Relaxed structures from a DFT study of interstitial Ag in Dy2O3 (Ia-3)

They can include metastable forms and reference structures, such as a clean host or a free molecule. Learned potentials proposed many of the starting structures, and made any amorphous part.

A periodic cell (AgDy32O48, charge +3, net moment 2 μB), relaxed in DD-RSH-CAM:
81
Lattice="0 0 -10.5989 0 10.5989 0 10.5989 0 0" pbc="T T T"
O 3.815 1.373 -9.568
O 6.777 3.918 -9.6
O 1.521 6.663 -9.547
O 9.012 9.193 -9.425
O 9.551 1.505 -9.236
O 1.061 3.796 -9.23
O 6.491 6.891 -9.205
O 4.23 9.083 -9.25
O 6.665 1.073 -9.096
O 3.942 4.279 -9.126
O 1.384 9.587 -9.138
O 9.209 6.474 -9.009
Dy 5.265 2.65 -8.305
Dy 0.21 7.961 -8.28
Dy 2.994 0.028 -7.969
Dy 7.634 5.092 -7.974
Ag 7.959 7.943 -7.956
Dy 8.283 0.195 -7.937
Dy 2.324 5.259 -7.943
Dy 0.054 2.637 -7.607
Dy 5.108 7.925 -7.631
O 6.708 9.412 -6.903
O 1.376 1.008 -6.786
O 9.252 4.214 -6.816
O 3.934 6.299 -6.774
O 4.257 1.491 -6.682
O 6.367 3.782 -6.676
O 1.089 6.803 -6.662
O 9.426 8.995 -6.706
O 6.905 6.693 -6.487
O 3.798 9.223 -6.364
O 9.14 1.369 -6.311
O 1.504 3.915 -6.344
Dy 0.031 0.011 -5.261
Dy 5.264 0.015 -5.289
Dy 2.654 2.302 -5.303
Dy 7.971 2.979 -5.272
Dy 5.291 5.248 -5.285
Dy 0.014 5.29 -5.302
Dy 2.665 7.594 -5.262
Dy 7.94 8.267 -5.105
O 6.789 1.361 -4.292
O 3.829 3.921 -4.272
O 1.507 9.217 -4.255
O 9.099 6.649 -4.227
O 1.043 1.473 -3.934
O 9.572 3.799 -3.928
O 4.294 6.773 -3.94
O 6.315 9.125 -3.931
O 3.937 1.027 -3.827
O 6.684 4.242 -3.808
O 1.388 6.331 -3.811
O 9.238 9.535 -3.795
Dy 5.306 2.638 -2.998
Dy 0.044 7.93 -2.992
Dy 7.61 0.038 -2.662
Dy 8.307 5.249 -2.651
Dy 3.001 5.291 -2.66
Dy 2.317 10.595 -2.652
Dy 0.012 2.649 -2.315
Dy 5.274 7.955 -2.321
O 9.233 1.045 -1.504
O 1.381 4.26 -1.486
O 6.679 6.351 -1.518
O 3.93 9.555 -1.501
O 6.346 1.489 -1.385
O 4.276 3.814 -1.379
O 9.602 6.761 -1.382
O 1.024 9.113 -1.373
O 3.811 6.669 -1.058
O 6.818 9.237 -1.086
O 1.489 1.366 -1.041
O 9.128 3.927 -1.021
Dy 7.977 7.619 -0.208
Dy 5.287 5.276 -0.051
Dy 2.654 8.292 -0.051
Dy 0.027 0.039 -0.028
Dy 7.946 2.308 -0.041
Dy 2.664 2.986 -0.009
Dy 0.054 5.272 -0.024
Dy 5.305 10.596 -0.011

A periodic cell (AgDy32O48, charge +2, net moment 1 μB), relaxed in DD-RSH-CAM with forces of up to 0.14 eV/Å left:
81
Lattice="0 0 -10.5989 0 10.5989 0 10.5989 0 0" pbc="T T T"
Dy 0.018 5.299 -10.592
Dy 5.301 10.597 -10.596
O 3.802 1.371 -9.561
O 6.755 3.889 -9.602
O 1.5 6.681 -9.529
O 9.002 9.186 -9.416
O 6.325 6.767 -9.276
O 9.552 1.506 -9.222
O 1.04 3.816 -9.218
O 4.221 9.099 -9.243
O 6.671 1.057 -9.081
O 3.918 4.259 -9.118
O 1.371 9.588 -9.127
O 9.178 6.466 -9.011
Dy 5.261 2.641 -8.303
Dy 0.169 7.993 -8.239
Dy 2.982 0.022 -7.958
Dy 7.586 5.121 -7.998
Dy 8.311 0.176 -7.899
Dy 2.316 5.275 -7.939
Ag 7.949 7.948 -7.949
Dy 5.129 7.903 -7.658
Dy 0.038 2.656 -7.594
O 6.719 9.43 -6.886
O 1.381 1.038 -6.779
O 9.226 4.24 -6.816
O 3.928 6.308 -6.77
O 4.259 1.481 -6.679
O 6.346 3.791 -6.675
O 1.077 6.797 -6.654
O 9.573 9.129 -6.62
O 6.896 6.709 -6.482
O 3.798 9.215 -6.368
O 9.142 1.408 -6.295
O 1.496 3.927 -6.336
Dy 0.03 0.019 -5.255
Dy 2.66 2.308 -5.296
Dy 7.959 2.996 -5.274
Dy 5.303 5.28 -5.283
Dy 10.596 5.299 -5.301
Dy 2.651 7.607 -5.265
Dy 5.281 10.596 -5.305
Dy 7.993 8.311 -5.143
O 6.792 1.359 -4.29
O 3.834 3.931 -4.281
O 9.096 6.666 -4.225
O 1.516 9.229 -4.225
O 1.074 1.518 -3.901
O 9.56 3.807 -3.921
O 4.271 6.783 -3.94
O 6.337 9.113 -3.934
O 3.944 1.021 -3.825
O 6.678 4.249 -3.804
O 1.373 6.336 -3.807
O 9.243 9.55 -3.751
Dy 5.299 2.639 -3.001
Dy 0.037 7.938 -2.972
Dy 7.597 0.034 -2.653
Dy 2.983 5.281 -2.662
Dy 2.315 0.016 -2.636
Dy 8.3 5.264 -2.646
Dy 0 2.658 -2.297
Dy 5.262 7.958 -2.326
O 9.219 1.048 -1.494
O 1.354 4.276 -1.473
O 6.654 6.345 -1.547
O 3.925 9.56 -1.491
O 6.338 1.49 -1.378
O 4.225 3.779 -1.397
O 9.56 6.783 -1.364
O 1.027 9.113 -1.358
O 3.782 6.667 -1.073
O 6.801 9.229 -1.073
O 1.465 1.366 -1.017
O 9.105 3.938 -1.008
Dy 7.904 7.585 -0.156
Dy 10.594 0.017 -0.015
Dy 7.938 2.302 -0.024
Dy 2.639 2.989 -0.002
Dy 5.268 5.278 -0.043
Dy 2.647 8.289 -0.033

A periodic cell (AgDy32O48, charge +1), relaxed in DD-RSH-CAM with forces of up to 0.13 eV/Å left:
81
Lattice="0 0 -10.5989 0 10.5989 0 10.5989 0 0" pbc="T T T"
Dy 0.014 5.29 -10.598
Dy 5.308 10.589 -10.59
O 3.808 1.366 -9.558
O 6.774 3.903 -9.575
O 1.526 6.672 -9.552
O 9.102 9.238 -9.551
O 9.551 1.524 -9.225
O 1.054 3.8 -9.225
O 6.347 6.794 -9.235
O 4.242 9.096 -9.22
O 6.678 1.056 -9.097
O 3.932 4.257 -9.108
O 9.238 6.349 -9.101
O 1.395 9.575 -9.124
Dy 5.274 2.637 -8.298
Dy 0.134 7.965 -8.31
Dy 7.586 5.165 -7.965
Dy 2.984 0.021 -7.949
Dy 8.309 0.127 -7.932
Dy 2.316 5.277 -7.948
Ag 7.954 7.942 -7.943
Dy 0.024 2.659 -7.599
Dy 5.168 7.931 -7.588
O 1.367 1.04 -6.789
O 9.219 4.241 -6.801
O 3.905 6.321 -6.774
O 6.659 9.548 -6.796
O 4.244 1.498 -6.671
O 6.346 3.773 -6.673
O 1.057 6.799 -6.678
O 9.55 9.1 -6.66
O 9.122 1.393 -6.322
O 1.49 3.932 -6.34
O 6.796 6.658 -6.345
O 3.773 9.224 -6.346
Dy 5.284 0.007 -5.299
Dy 2.645 2.312 -5.295
Dy 7.95 2.983 -5.276
Dy 5.299 5.286 -5.29
Dy 10.588 5.307 -5.307
Dy 2.639 7.599 -5.275
Dy 0.007 10.597 -5.286
Dy 7.932 8.309 -5.166
O 6.789 1.366 -4.258
O 3.804 3.923 -4.25
O 9.097 6.677 -4.241
O 1.498 9.225 -4.245
O 1.047 1.493 -3.924
O 9.559 3.807 -3.932
O 4.258 6.789 -3.931
O 6.322 9.123 -3.904
O 3.924 1.047 -3.804
O 6.671 4.243 -3.801
O 1.366 6.338 -3.808
O 9.224 9.552 -3.772
Dy 5.295 2.645 -2.986
Dy 0.021 7.947 -2.984
Dy 2.986 5.294 -2.652
Dy 8.297 5.273 -2.661
Dy 2.312 0.003 -2.646
Dy 7.6 0.024 -2.637
Dy 0.004 2.653 -2.313
Dy 5.277 7.949 -2.314
O 9.226 1.054 -1.498
O 1.374 4.251 -1.494
O 6.673 6.345 -1.524
O 3.932 9.558 -1.491
O 6.338 1.49 -1.366
O 4.251 3.804 -1.375
O 9.574 6.774 -1.394
O 1.041 9.107 -1.367
O 3.801 6.671 -1.054
O 6.8 9.219 -1.057
O 1.494 1.375 -1.048
O 9.108 3.932 -1.04
Dy 7.966 7.588 -0.129
Dy -0.001 0.012 -0.008
Dy 7.947 2.314 -0.023
Dy 2.652 2.986 -0.004
Dy 5.291 5.3 -0.013
Dy 2.661 8.297 -0.025

A periodic cell (AgDy32O48, net moment 1 μB), relaxed in DD-RSH-CAM:
81
Lattice="0 0 -10.5989 0 10.5989 0 10.5989 0 0" pbc="T T T"
Dy 5.328 10.569 -10.569
O 9.178 9.238 -9.658
O 3.812 1.354 -9.553
O 6.782 3.893 -9.567
O 1.523 6.667 -9.568
O 9.568 1.521 -9.23
O 1.058 3.794 -9.237
O 9.239 6.238 -9.179
O 6.239 6.718 -9.238
O 4.245 9.099 -9.203
O 6.694 1.053 -9.1
O 3.926 4.228 -9.102
O 1.405 9.566 -9.115
Dy 5.289 2.625 -8.293
Dy 0.092 7.95 -8.325
Dy 7.572 5.207 -7.951
Dy 2.314 5.283 -7.96
Dy 2.985 0.013 -7.937
Dy 8.325 0.088 -7.946
Ag 7.953 7.944 -7.944
Dy 0.009 2.672 -7.605
Dy 5.208 7.946 -7.572
O 1.372 1.069 -6.795
O 9.203 4.244 -6.797
O 3.894 6.33 -6.782
O 4.24 1.503 -6.661
O 6.329 3.775 -6.667
O 1.055 6.797 -6.694
O 9.66 9.18 -6.659
O 6.658 9.656 -6.72
O 9.114 1.404 -6.331
O 1.486 3.944 -6.344
O 3.776 9.229 -6.329
O 6.717 6.658 -6.237
Dy 0.012 0.027 -5.283
Dy 5.283 0.011 -5.271
Dy 2.644 2.325 -5.291
Dy 7.937 2.984 -5.284
Dy 5.271 5.282 -5.286
Dy 10.569 5.328 -5.329
Dy 2.626 7.604 -5.288
Dy 7.946 8.324 -5.207
O 6.795 1.372 -4.23
O 3.785 3.919 -4.232
O 9.1 6.694 -4.243
O 1.504 9.236 -4.241
O 1.066 1.512 -3.919
O 9.553 3.812 -3.944
O 4.229 6.794 -3.926
O 6.331 9.114 -3.893
O 3.92 1.066 -3.786
O 6.661 4.24 -3.794
O 1.354 6.343 -3.813
O 9.23 9.567 -3.776
Dy 5.292 2.644 -2.973
Dy 0.016 7.96 -2.985
Dy 2.973 5.291 -2.653
Dy 8.292 5.288 -2.672
Dy 2.325 0.007 -2.645
Dy 7.605 0.01 -2.626
Dy 0.006 2.653 -2.326
Dy 5.283 7.936 -2.313
O 9.236 1.057 -1.504
O 1.379 4.231 -1.513
O 6.667 6.329 -1.522
O 3.944 9.553 -1.486
O 6.344 1.485 -1.354
O 4.233 3.785 -1.379
O 9.566 6.782 -1.405
O 1.069 9.101 -1.372
O 1.513 1.378 -1.066
O 9.102 3.925 -1.069
O 3.795 6.66 -1.057
O 6.797 9.203 -1.054
Dy 7.951 7.572 -0.089
Dy 0.027 0.015 -0.012
Dy 7.96 2.313 -0.014
Dy 2.654 2.973 -0.007
Dy 0.016 5.285 -0.028
Dy 5.286 5.271 -0.015
Dy 2.673 8.292 -0.011

A periodic cell (AgDy32O48, charge -1), relaxed in DD-RSH-CAM with forces of up to 0.19 eV/Å left:
81
Lattice="0 0 -10.5989 0 10.5989 0 10.5989 0 0" pbc="T T T"
Dy 5.239 0.005 -10.563
Dy 7.975 2.312 -10.581
Dy 2.677 8.247 -10.585
O 6.81 3.927 -9.563
O 1.52 6.623 -9.564
O 3.788 1.38 -9.539
O 9.083 9.169 -9.402
O 9.567 1.447 -9.265
O 1.12 3.764 -9.249
O 9.261 6.305 -9.174
O 6.346 6.789 -9.245
O 4.235 9.1 -9.207
O 6.668 1.043 -9.085
O 3.95 4.238 -9.132
O 1.357 9.51 -9.108
Dy 5.311 2.652 -8.291
Dy 0.014 7.896 -8.312
Dy 2.349 5.282 -7.975
Dy 7.614 5.34 -8.022
Dy 3.006 10.588 -7.996
Dy 8.298 10.594 -7.954
Dy 0.013 2.672 -7.671
Dy 5.31 7.94 -7.65
O 1.462 1.152 -6.919
O 9.258 4.33 -6.848
O 3.952 6.341 -6.808
O 6.665 9.526 -6.789
O 4.291 1.466 -6.682
O 6.345 3.863 -6.726
O 1.09 6.797 -6.681
O 9.61 9.05 -6.64
O 9.151 1.457 -6.474
O 1.521 3.955 -6.351
O 6.805 6.673 -6.372
O 3.758 9.225 -6.338
Dy 0.378 10.465 -5.542
Dy 7.962 3.1 -5.385
Dy 2.716 2.35 -5.331
Dy 0.037 5.334 -5.301
Dy 5.316 5.305 -5.306
Dy 2.671 7.557 -5.284
Dy 7.925 8.237 -5.339
Dy 5.303 10.57 -5.269
Ag 8.597 0.377 -4.594
O 6.693 1.502 -4.448
O 3.849 3.926 -4.26
O 9.121 6.742 -4.243
O 1.505 9.171 -4.236
O 1.147 1.452 -4.041
O 9.58 3.824 -3.983
O 4.27 6.771 -3.93
O 6.405 9.068 -3.853
O 3.962 1.045 -3.797
O 6.702 4.275 -3.844
O 1.394 6.321 -3.795
Dy 5.357 2.629 -3.008
Dy 10.549 7.992 -2.865
Dy 2.989 5.265 -2.651
Dy 8.344 5.261 -2.66
Dy 2.346 10.583 -2.653
Dy 10.587 2.561 -2.403
Dy 5.286 7.907 -2.274
Dy 7.628 10.372 -2.246
O 1.39 4.156 -1.551
O 9.181 1.157 -1.473
O 6.723 6.312 -1.53
O 9.153 9.083 -1.528
O 3.946 9.554 -1.503
O 4.278 3.772 -1.386
O 9.705 6.547 -1.431
O 1.238 9.036 -1.39
O 6.344 1.442 -1.348
O 1.464 1.308 -1.099
O 9.118 3.875 -1.071
O 3.812 6.626 -1.051
O 6.555 9.087 -0.81
Dy 10.463 10.409 -0.163
Dy 8.104 7.633 -0.135
Dy 2.65 2.935 -0.049
Dy 0.038 5.202 -0.026
Dy 5.338 5.291 -0.019

A periodic cell (AgDy32O48, charge -2, net moment 1 μB), relaxed in DD-RSH-CAM with forces of up to 0.18 eV/Å left:
81
Lattice="0 0 -10.5989 0 10.5989 0 10.5989 0 0" pbc="T T T"
Dy 2.655 8.295 -10.56
Dy 2.631 3.072 -10.523
O 9.06 9.271 -9.573
O 3.784 1.459 -9.51
O 6.796 3.964 -9.513
O 1.493 6.7 -9.516
O 9.537 1.527 -9.25
O 6.361 6.838 -9.283
O 4.262 9.171 -9.259
O 1.034 3.881 -9.204
O 6.634 1.106 -9.127
O 3.944 4.316 -9.085
O 9.225 6.396 -9.139
O 1.344 9.58 -9.105
Dy 5.297 2.682 -8.268
Dy 10.578 7.984 -8.285
Dy 2.965 0.05 -7.982
Dy 8.222 0.043 -7.994
Dy 7.62 5.353 -7.988
Dy 2.315 5.382 -7.924
Dy 10.569 2.688 -7.654
Dy 5.298 8.011 -7.679
O 1.336 1.108 -6.834
O 9.243 4.306 -6.821
O 3.932 6.432 -6.831
O 6.618 9.603 -6.771
O 6.38 3.82 -6.721
O 1.028 6.839 -6.672
O 9.487 9.147 -6.728
O 4.214 1.514 -6.585
O 3.776 9.248 -6.552
O 9.058 1.413 -6.417
O 1.488 3.97 -6.356
O 6.797 6.724 -6.431
Dy 2.601 2.39 -5.356
Dy 7.974 3.036 -5.356
Dy 5.296 5.326 -5.393
Dy 10.526 0.03 -5.346
Dy 0.012 5.356 -5.296
Dy 7.942 8.298 -5.334
Dy 2.769 7.75 -5.221
Dy 5.188 10.48 -5.197
O 1.215 9.124 -4.428
O 3.862 3.949 -4.323
O 9.084 6.671 -4.28
O 6.756 1.453 -4.232
O 1.04 1.431 -3.968
O 6.802 4.454 -4.025
O 9.59 3.799 -3.937
O 4.323 6.666 -3.943
O 6.501 9.119 -3.936
O 3.828 9.311 -3.926
O 1.381 6.364 -3.791
O 9.205 9.593 -3.824
Dy 10.507 7.92 -3.041
Dy 5.716 2.95 -2.866
Dy 2.255 10.217 -2.779
Dy 7.609 0.031 -2.666
Dy 3.019 5.324 -2.689
Dy 8.267 5.28 -2.587
Ag 3.269 2.027 -2.546
Dy 5.151 8.114 -2.44
Dy 0.036 2.64 -2.307
O 6.657 6.474 -1.568
O 9.239 1.069 -1.522
O 1.406 4.276 -1.498
O 6.406 1.5 -1.372
O 4.235 3.87 -1.364
O 9.514 6.808 -1.376
O 0.972 9.021 -1.367
O 3.811 9.574 -1.324
O 3.779 6.702 -1.076
O 6.724 9.303 -1.073
O 1.453 1.418 -0.957
O 9.243 3.942 -1.003
Dy 5.22 0.102 -0.073
Dy 7.928 2.404 -0.053
Dy 5.375 5.33 -0.096
Dy 7.897 7.686 -0.065
Dy 10.586 0.028 -0.023
Dy 0.027 5.369 -0.023

A periodic cell (AgDy32O48, charge -3, net moment 2 μB), relaxed in DD-RSH-CAM with forces of up to 0.26 eV/Å left:
81
Lattice="0 0 -10.5989 0 10.5989 0 10.5989 0 0" pbc="T T T"
Dy 0.011 5.38 -10.589
Dy 2.652 8.288 -10.57
Dy 2.629 3.1 -10.505
O 9.061 9.281 -9.582
O 3.784 1.468 -9.497
O 6.802 3.964 -9.521
O 1.487 6.717 -9.496
O 9.532 1.534 -9.253
O 6.353 6.836 -9.29
O 4.256 9.182 -9.266
O 1.027 3.891 -9.18
O 6.625 1.106 -9.138
O 3.954 4.327 -9.077
O 9.21 6.43 -9.117
O 1.341 9.592 -9.105
Dy 5.295 2.682 -8.258
Dy 10.583 7.99 -8.271
Dy 8.212 0.045 -8.007
Dy 2.959 0.069 -7.967
Dy 7.631 5.347 -7.993
Dy 2.316 5.39 -7.917
Dy 10.571 2.686 -7.652
Dy 5.297 8.021 -7.691
O 1.325 1.111 -6.816
O 9.258 4.303 -6.808
O 3.942 6.442 -6.837
O 6.612 9.608 -6.772
O 6.399 3.825 -6.735
O 1.028 6.824 -6.655
O 9.459 9.132 -6.741
O 4.202 1.522 -6.563
O 3.773 9.25 -6.558
O 6.814 6.736 -6.458
O 9.047 1.405 -6.428
O 1.507 3.96 -6.395
Dy 10.514 0.006 -5.358
Dy 7.974 3.034 -5.36
Dy 5.328 5.34 -5.402
Dy 2.551 2.426 -5.268
Dy 7.944 8.282 -5.329
Dy 0.072 5.291 -5.232
Dy 2.768 7.742 -5.221
Dy 5.176 10.486 -5.198
O 4.02 3.91 -4.384
O 1.206 9.104 -4.445
O 9.1 6.653 -4.278
O 6.763 1.439 -4.244
O 6.817 4.461 -4.03
O 0.976 1.298 -3.947
O 9.539 3.778 -3.924
O 4.31 6.641 -3.949
O 6.493 9.108 -3.939
O 3.824 9.298 -3.935
O 1.395 6.41 -3.775
O 9.192 9.569 -3.83
Dy 10.503 7.916 -3.038
Dy 5.698 2.941 -2.902
Dy 2.979 5.219 -2.758
Dy 2.25 10.217 -2.804
Dy 7.615 0.03 -2.667
Dy 8.265 5.274 -2.58
Ag 3.252 2.028 -2.525
Dy 5.13 8.094 -2.446
Dy 0.139 2.709 -2.349
O 9.257 1.083 -1.55
O 6.654 6.483 -1.572
O 6.417 1.502 -1.383
O 4.245 3.858 -1.367
O 1.415 4.376 -1.364
O 9.503 6.819 -1.363
O 0.97 9.034 -1.37
O 3.804 9.562 -1.331
O 3.765 6.685 -1.084
O 6.712 9.31 -1.074
O 9.259 3.95 -1.009
O 1.452 1.453 -0.916
Dy 5.199 0.123 -0.099
Dy 7.943 2.41 -0.078
Dy 5.365 5.331 -0.116
Dy 7.887 7.699 -0.065
Dy 10.582 0.051 -0.042

A periodic cell (AgDy32O48, net moment 1 μB), relaxed in DD-RSH-CAM:
81
Lattice="0 0 -10.5989 0 10.5989 0 10.5989 0 0" pbc="T T T"
Dy 5.323 10.573 -10.571
O 3.814 1.361 -9.555
O 6.786 3.918 -9.569
O 1.519 6.663 -9.563
O 9.097 9.231 -9.586
O 9.223 6.237 -9.251
O 9.565 1.523 -9.233
O 1.064 3.791 -9.239
O 6.31 6.799 -9.23
O 4.236 9.099 -9.209
O 6.687 1.063 -9.1
O 3.932 4.248 -9.102
O 1.38 9.569 -9.11
Dy 5.293 2.642 -8.296
Dy 0.078 7.925 -8.29
Dy 2.308 5.28 -7.956
Dy 2.981 0.017 -7.944
Dy 8.332 0.122 -7.925
Dy 7.605 5.221 -7.925
Ag 7.97 7.93 -7.927
Dy 0.023 2.669 -7.604
Dy 5.178 7.926 -7.563
O 1.38 1.07 -6.787
O 9.208 4.214 -6.806
O 3.881 6.318 -6.775
O 6.666 9.587 -6.799
O 4.25 1.504 -6.668
O 6.333 3.78 -6.662
O 1.085 6.807 -6.688
O 9.66 9.253 -6.675
O 9.122 1.417 -6.317
O 1.482 3.946 -6.343
O 3.775 9.233 -6.332
O 6.644 6.675 -6.233
Dy 10.542 5.355 -5.354
Dy 0.017 0.035 -5.27
Dy 5.295 0.006 -5.295
Dy 2.648 2.324 -5.29
Dy 7.941 2.989 -5.279
Dy 5.262 5.271 -5.28
Dy 2.63 7.605 -5.273
Dy 7.97 8.289 -5.22
O 6.794 1.366 -4.247
O 3.779 3.91 -4.217
O 9.09 6.688 -4.212
O 1.507 9.24 -4.234
O 1.079 1.518 -3.909
O 9.553 3.816 -3.945
O 4.228 6.788 -3.917
O 6.328 9.112 -3.918
O 3.932 1.044 -3.799
O 6.657 4.234 -3.79
O 1.352 6.343 -3.815
O 9.234 9.563 -3.78
Dy 5.29 2.639 -2.974
Dy 0.018 7.956 -2.989
Dy 8.291 5.275 -2.666
Dy 2.323 0.009 -2.639
Dy 7.601 0.005 -2.641
Dy 2.974 5.292 -2.649
Dy 0.006 2.65 -2.323
Dy 5.281 7.945 -2.318
O 9.227 1.047 -1.502
O 1.388 4.218 -1.518
O 6.663 6.333 -1.522
O 3.938 9.557 -1.483
O 6.34 1.483 -1.36
O 4.255 3.801 -1.365
O 9.579 6.775 -1.416
O 1.05 9.102 -1.365
O 9.109 3.918 -1.069
O 6.796 9.211 -1.062
O 1.497 1.366 -1.043
O 3.795 6.67 -1.046
Dy 7.971 7.565 -0.12
Dy 0.003 0.002 -0.006
Dy 7.952 2.319 -0.016
Dy 2.659 2.974 -0.008
Dy 0.027 5.281 -0.035
Dy 5.292 5.296 -0.002
Dy 2.656 8.297 -0.005

A periodic cell (AgDy32O48, charge -3), relaxed in DD-RSH-CAM with forces of up to 0.14 eV/Å left:
81
Lattice="0 0 -10.5989 0 10.5989 0 10.5989 0 0" pbc="T T T"
Dy 2.656 8.282 -10.566
Dy 2.639 3.062 -10.541
O 9.056 9.269 -9.56
O 3.779 1.447 -9.507
O 6.808 3.954 -9.453
O 1.511 6.704 -9.497
O 6.378 6.83 -9.286
O 4.25 9.156 -9.258
O 9.539 1.524 -9.247
O 1.054 3.88 -9.203
O 6.62 1.102 -9.131
O 3.951 4.295 -9.089
O 9.239 6.397 -9.125
O 1.342 9.573 -9.106
Dy 5.299 2.682 -8.261
Dy 10.581 7.985 -8.274
Dy 2.956 0.044 -7.984
Dy 8.215 0.06 -8.004
Dy 7.628 5.356 -7.977
Dy 2.329 5.371 -7.925
Dy 10.56 2.692 -7.67
Dy 5.301 8.003 -7.686
O 1.325 1.105 -6.844
O 9.246 4.306 -6.814
O 3.934 6.435 -6.834
O 6.604 9.613 -6.771
O 6.379 3.812 -6.706
O 1.039 6.841 -6.67
O 9.477 9.15 -6.728
O 4.198 1.513 -6.592
O 3.777 9.249 -6.551
O 9.054 1.419 -6.42
O 1.483 3.965 -6.363
O 6.786 6.728 -6.431
Dy 2.587 2.381 -5.362
Dy 5.289 5.317 -5.39
Dy 10.515 0.034 -5.345
Dy 7.984 3.044 -5.336
Dy 0.007 5.362 -5.291
Dy 7.932 8.298 -5.333
Dy 2.767 7.751 -5.223
Dy 5.174 10.504 -5.187
O 1.207 9.123 -4.425
O 3.821 3.968 -4.348
O 9.087 6.684 -4.309
O 6.768 1.457 -4.238
O 1.019 1.43 -3.974
O 6.813 4.484 -4.048
O 9.612 3.812 -3.925
O 4.322 6.677 -3.948
O 6.489 9.13 -3.94
O 3.815 9.317 -3.924
O 1.38 6.375 -3.788
O 9.199 9.589 -3.826
Dy 10.486 7.908 -3.041
Dy 5.759 2.973 -2.844
Dy 2.243 10.231 -2.779
Dy 7.602 0.038 -2.666
Dy 3.017 5.324 -2.69
Ag 3.311 2.034 -2.593
Dy 8.253 5.224 -2.528
Dy 5.155 8.114 -2.435
Dy 0.039 2.636 -2.295
O 6.671 6.534 -1.588
O 9.232 1.057 -1.524
O 1.416 4.284 -1.501
O 6.362 1.448 -1.382
O 4.209 3.863 -1.379
O 9.524 6.803 -1.36
O 0.969 9.017 -1.368
O 3.802 9.578 -1.329
O 3.789 6.703 -1.092
O 6.728 9.304 -1.065
O 1.438 1.411 -0.94
O 9.322 3.928 -0.948
Dy 5.446 5.277 -0.15
Dy 5.221 0.091 -0.063
Dy 7.882 2.452 -0.118
Dy 7.902 7.689 -0.063
Dy 10.57 0.036 -0.014
Dy 0.052 5.377 -0.017

A periodic cell (AgDy32O48, net moment 1 μB), relaxed in HSE06:
81
Lattice="0 0 -10.5989 0 10.5989 0 10.5989 0 0" pbc="T T T"
Dy 2.663 2.996 -10.591
Dy 0.007 5.3 -10.59
Dy 7.956 7.619 -10.582
Dy 2.66 8.27 -10.589
Dy 0.029 10.582 -10.554
Dy 5.292 10.591 -10.596
Dy 7.969 2.262 -10.483
O 1.503 6.664 -9.551
O 3.796 1.367 -9.549
O 6.798 3.907 -9.542
O 9.105 9.22 -9.525
O 9.577 1.482 -9.18
O 1.057 3.8 -9.231
O 6.342 6.784 -9.241
O 4.253 9.096 -9.231
O 6.664 1.03 -9.073
O 3.944 4.256 -9.112
O 9.232 6.346 -9.094
O 1.388 9.516 -9.072
Dy 5.285 2.642 -8.276
Dy 0.006 7.948 -8.271
Dy 2.328 5.307 -7.958
Dy 7.602 5.305 -7.962
Dy 2.975 10.593 -7.948
Dy 8.292 10.577 -7.927
Dy 0.019 2.66 -7.608
Dy 5.291 7.938 -7.626
O 1.351 1.04 -6.785
O 9.236 4.269 -6.822
O 3.934 6.344 -6.801
O 6.654 9.536 -6.808
O 4.227 1.493 -6.675
O 6.332 3.81 -6.681
O 1.083 6.822 -6.686
O 9.557 9.112 -6.649
O 9.093 1.389 -6.371
O 1.51 3.944 -6.36
O 6.798 6.664 -6.353
O 3.777 9.21 -6.38
Dy 7.971 3 -5.379
Dy 2.628 2.307 -5.319
Dy 0.018 5.341 -5.327
Dy 5.298 5.305 -5.304
Dy 2.65 7.625 -5.303
Dy 7.937 8.289 -5.317
Dy 5.258 10.57 -5.315
Dy 10.55 0.048 -5.249
O 6.653 1.373 -4.378
O 3.774 3.934 -4.268
O 9.117 6.716 -4.275
O 1.487 9.248 -4.257
O 1.072 1.505 -3.908
O 9.68 3.944 -3.928
O 4.252 6.802 -3.931
O 6.328 9.074 -3.935
O 3.881 1.021 -3.816
O 6.665 4.308 -3.806
O 1.378 6.372 -3.805
O 9.208 9.525 -3.793
Dy 5.184 2.629 -3.037
Dy 0.02 7.971 -2.991
Ag 7.978 2.616 -2.684
Dy 2.979 5.314 -2.655
Dy 8.339 5.412 -2.668
Dy 7.598 10.517 -2.668
Dy 2.308 10.579 -2.637
Dy 0.077 2.627 -2.297
Dy 5.293 7.934 -2.3
O 1.384 4.265 -1.489
O 6.692 6.355 -1.499
O 3.932 9.543 -1.498
O 9.224 0.913 -1.351
O 6.289 1.491 -1.363
O 4.243 3.799 -1.39
O 9.569 6.824 -1.364
O 1.062 9.088 -1.353
O 1.523 1.363 -1.028
O 9.109 3.933 -0.989
O 3.813 6.654 -1.041
O 6.788 9.214 -1.03
Dy 5.327 5.272 -0.026
